DFT results

formula & space group & system & theory & remark & result & lab value \\
\hline
AgCrTe$_{2}$ & R3m, #160 & neutral Te vacancy (VTe) (4-fold site), supercell of 28 atoms & DFT-PBE & - & mean outward shift of the defect site's first shell of neighbours 0.113 Å; largest shift of a host atom 0.202 Å & - \\
YSc7N8 & P2/m & O substituting for N (site 2 of 4), 1 in 16 & DFT-PBEsol & - & substitution energy -3.20 eV & - \\
CdHg$_{3}$SeTe$_{4}$Zn & Cm, #8 & - & DFT-PBE & - & energy of mixing from Hg3Zn2SeTe4 and Hg3Cd2SeTe4 in the Cm structure -2.492 meV/atom & - \\
As$_{3}$B$_{2}$Ga & P3m1, #156 & C atom occupying a B lattice site (CB) (site 1 of 2), site fraction 1/8 & SCAN & doubtful: the moment doesn't fit the electron count, so bands are partly filled on this k-mesh & computed gap between filled and empty levels 0.000 eV & - \\
SnGeSiN4 & Pm & neutral Sn-on-Ge antisite (site 1 of 2), 28-atom cell & HSE06@PBE & - & computed widest gap near the Fermi level 2.641 eV; computed gap between filled and empty levels 2.641 eV & - \\
nickel monoaluminide & R$\bar{3}$m, #166 & - & PET-OMat-S (machine-learned potential) & - & volume 12.0 Å³ per atom & NiAl (Pm-3m): volume = 11.96 Å³/atom (diffraction) \\
CsRbO6Cl2 & R3m & - & SevenNet-0 (machine-learned potential) & - & formation energy -0.79 eV per atom & - \\
(110) zinc-blende ZnO surface & - & t$_{film}$ = 11.5 Å & HSE06@PBE & - & ionization potential 7.48 eV & ZnO (P63mc): ionisation energy = 8 eV (approximate) \\